Benchmark for Hf3SnC2 (P63/mmc)

Lattice constant c
- measured: 19.61 Å
- measured: 19.611 Å (polycrystal)
- calculated, r²SCAN: 19.69 Å

Lattice constant a
- measured: 3.316 Å (polycrystal)
- measured: 3.32 Å
- calculated, r²SCAN: 3.324 Å

Density
- measured: 12.3 g/cm³ (theoretical density from lattice parameters)
- calculated, r²SCAN: 11.94 g/cm³